First-principles data

Compound, Space group, Case, experiment, Theory, Result
hexagonal Ca-Pd compound CaPd5, "P6/mmm, No. 191", -, -, r²SCAN, (ρλ)_c 6.596 10⁻¹⁶ Ω m²
blue gold (AuIn2), -, +0.8% biaxial strain in the (001) plane, unstrained AuIn2 (Fm-3m): volume 22.91 Å³/atom (diffraction), PBE+D3, volume per atom 24.0 Å³ per atom
hexagonal Mo-Zn compound MoZn3, "P63/mmc, No. 194", -, -, PBEsol, volume per atom 13.9 Å³ per atom
In2AlP3, I-4m2, -, -, r2SCAN+D3(BJ), volume per atom 23.5 Å³ per atom